Computed values

Cl7 H1 N1 Si1 (P1) by r²SCAN+D4 -> net magnetization 0.00 μB per atom
cesium manganese iron arsenide (Cs₃Mn₂Fe₄As₆) (Immm) by r2SCAN meta-GGA -> FM stabilisation energy against the most favourable competing order -397 meV per magnetic atom
As2 Ba1 O1 Ti2 (P4/mmm) by DFT (PBE) -> average volume per atom 20.2 A^3/atom
As1 F6 In1 (R3̄) by r²SCAN+rVV10 -> net magnetization 0.00 μB per atom
sodium lithium oxide (Na₅LiO₃) (C2/m) by DFT (PBE) -> formation energy -1.26 eV per atom
K2CuMnF6 (P4/mbm) by r²SCAN+U -> computed energy band gap 0.38 eV
Bi2O2S (Pnnm) by DFT (PBE) -> calculated density 8.56 g/cm3, atomisation energy per atom 3.81 eV per atom
potassium indium tin sulfide (KInSn₂S₆) (Cm) by r2SCAN meta-GGA -> ε_∞ (r2SCAN) 4.78
PtBS (P21/c) by r2SCAN meta-GGA -> formation energy -0.33 eV per atom
lanthanum magnesium antimonide (La₂MgSb₄) (P4̄m2) by r2SCAN meta-GGA -> average volume per atom 31.0 A^3/atom
BaMgZnBi₂ intermetallic (Pnma) by r²SCAN+D3 -> average volume per atom 31.1 A^3/atom
strontium bismuth selenide (SrBi₂Se₄) (I4̄2d) by r²SCAN+rVV10 -> formation energy -0.95 eV per atom
calcium titanium sulfide (Ca₂TiS₄) (Cmmm) by r2SCAN meta-GGA -> calculated density 2.54 g/cm3, atomisation energy per atom 4.94 eV per atom
rock-salt RbF (Fm3̄m) by DD-r²SCANH with spin-orbit coupling -> computed energy band gap 11.07 eV [lab value: band gap = 10.0 eV (cubic NaCl)]
Ag1 Bi2 I3 O2 (P2₁/m) by r²SCAN+rVV10 -> formation energy -0.85 eV per atom
ErGa2 (P6/mmm) by DFT (PBE) -> modulus of rigidity 46.7 GPa, Young's modulus 116 GPa
RbAuI3 (C2/m) by DFT (PBE) -> calculated density 4.94 g/cm3, energy above the lowest-energy combination of other phases -11 meV/atom, atomisation energy per atom 2.24 eV per atom
Gd2LuCoS6 (P21/c) by r2SCAN meta-GGA (remark: the magnetic order is undecided) -> maximum local magnetic moment 6.97 Bohr magnetons, saturation magnetisation μ_0M_s 0.81 T, FM stabilisation energy against the most favourable competing order 0.0 meV per magnetic atom
VMo2C2 (R-3m) by r2SCAN meta-GGA -> bulk modulus K 293 GPa
KCd₂ intermetallic (P6/mmm) by r2SCAN meta-GGA -> average volume per atom 32.9 A^3/atom
LiNiSn intermetallic (Cmcm) by r2SCAN meta-GGA -> average volume per atom 16.1 A^3/atom
monoclinic Na₃AlF₆ by r²SCAN+rVV10 -> average volume per atom 11.2 A^3/atom [lab value: volume = 11.79 Å³/atom (295 K, diffraction)]
cesium magnesium bromide (Cs₂MgBr₄) (I4/mmm) by r²SCAN+rVV10 -> net magnetization 0.00 μB per atom
uranium iron silicide (UFe₂Si₂) (I4/mmm) by r2SCAN meta-GGA -> calculated density 8.63 g/cm3, energy above the lowest-energy combination of other phases -52 meV/atom, atomisation energy per atom 5.25 eV per atom, total DOS at the Fermi energy 0.48 per eV per atom